DFT results

When nickel orthosilicate spinel is calculated with r²SCAN0, the net magnetization is 0.6 μB per atom. When MgIn2ZnF6 (Fm-3m) is calculated with PET-MAD-S 1.6 (machine-learned potential), the arithmetic mean of the Voigt and Reuss shear moduli is 32.80 GPa, the polycrystalline Young's modulus (Hill) is 86.52 GPa, the stiffness matrix element C11 is 119.7 GPa, the stiffness matrix element C12 is 59.55 GPa, the stiffness matrix element C44 is 34.76 GPa and the highest Γ-point phonon frequency of the simulation cell is 449.9 cm-1. When Ba2Au2SnAs (P-6m2) is calculated with MACE-MPA-0 (machine-learned potential), the volume is 30 Å3/atom. We ran PET-MAD-S 1.6 (machine-learned potential) on CaLaIn4 (Imm2) (-1% uniaxial strain along [100]) (remark: without LO-TO splitting) and found that its ω_max(Γ) is 165 cm-1. We ran r²SCAN on MnSc2S2Se2 (P1) and found that its volume is 27 Å3/atom. When SO3 (sulphur trioxide) (P21/c, monoclinic) (+1.5% shear, axes [001] and [010]) is calculated with DD-RSH-CAM, the theoretical Eg^dir is 11.01 eV. We ran HSE on Ba2Pt3Ga (Pmm2) and found that its mean density of states in a window of roughly ±0.2 eV centred on EF is 0.371 states/eV per atom, its arithmetic mean of the Voigt and Reuss shear moduli is 23.88 GPa, its polycrystalline Young's modulus (Hill) is 64.00 GPa, its Poisson's ratio from the Hill-averaged bulk and shear moduli is 0.340, its isotropic aggregate VP is 3.168 km s⁻¹ and its S-wave velocity of the polycrystalline material is 1.560 km s⁻¹. When La2AlSi2 (Immm) is calculated with LDA, the lowest optical-branch frequency at the BZ center (negative for an imaginary mode) is 102.6 cm-1. We ran r²SCAN on LaYCN2O2 (P3m1, trigonal) and found that its enthalpy of formation is -2.4 eV per atom. When BaLaPd2As2 (P-3m1, trigonal) is calculated with SCAN (remark: doubtful: it includes the strain energy of another functional's geometry), the enthalpy of formation is -1.3 eV per atom. We ran LDA on MnFe2Al (Fm-3m, cubic) (with the lattice vectors of MnFe2Ga) (remark: without LO-TO splitting) and found that its ω_max(Γ) is 389 cm-1. We ran PET-OMAD-S (machine-learned potential) on MoSi2-type Ti2Pd (I4/mmm) (-2.25% uniaxial strain along [100], other dimensions held) and found that its strain energy is 4.971 meV atom⁻¹ and its σ_uniaxial (tensile > 0) is -4.697 GPa. When PdAu4Sn (C2/m, monoclinic) is calculated with GGA-PBEsol, the lowest optical-branch frequency at the BZ center (negative for an imaginary mode) is 52.64 cm-1. When GaVO4 (gallium vanadate) (Cmcm, orthorhombic) is calculated with N12, the volume is 11 Å3/atom. When Cd3Se2Te (Imm2, orthorhombic) is calculated with GGA-PBEsol, the lowest optical-branch frequency at the BZ center (negative for an imaginary mode) is 36.72 cm-1. When GeVAsO6 (P312, trigonal) is calculated with GGA-PBEsol, the theoretical band gap is 0.0 eV. When Ca2Pd3Si (R-3m, rhombohedral) is calculated with MACE-MPA-0 (machine-learned potential), the lowest optical-branch frequency at the BZ center (negative for an imaginary mode) is 83.84 cm-1. In experiments on WSSe (Janus 2H-type monolayer, P3m1), the highest zone-centre phonon is 420 cm⁻¹ (monolayer, 298 K, Raman). We ran GFN1-xTB (tight binding) on WSSe (R3m) (+1.5% biaxial strain in the (0001) plane, other dimensions held) (remark: doubtful: it relaxed to a cell whose proportions differ from the given one's by over 8%; without LO-TO splitting) and found that its ω_max(Γ) is 411 cm-1. When MgIn2GeN4 (I-42m, tetragonal) is calculated with GGA-PBEsol (remark: doubtful), the static relative permittivity is 12. When ordered AlP0.75Sb0.25 (R3m, rhombohedral) (+2.4% [0001] uniaxial strain) is calculated with r²SCAN, the cell length a is 3.968 angstrom, the lattice parameter c is 40.21 angstrom, the ρ is 2.931 g/cm3, the mean nearest-neighbor separation is 2.426 angstrom, the shortest center-to-vertex distance in the Sb coordination polyhedron is 2.568 angstrom and the d_max from Sb to its first coordination shell is 2.695 angstrom. We ran r²SCAN-L on KAg2SbSe4 (I-42m, tetragonal) (-0.5% (100) biaxial strain) and found that its volume is 29 Å3/atom. When ZrSn2Se6 (C2/m) (on the lattice of ZrSn2S6) is calculated with LDA, the theoretical band gap is 0.0 eV. When Al5As3Se3 (Pmm2, orthorhombic) is calculated with PET-MAD-S 1.6 (machine-learned potential), the lowest optical-branch frequency at the BZ center (negative for an imaginary mode) is 53.81 cm-1, the average lattice thermal conductivity at 300 K is 14.96 W/m-K and the isotopically pure lattice thermal conductivity κ_pure at 300 K, averaged over x, y and z is 15.77 W/m-K. When V2AgGa (P4/mmm, tetragonal) is calculated with HSE, the theoretical band gap is 0.0 eV.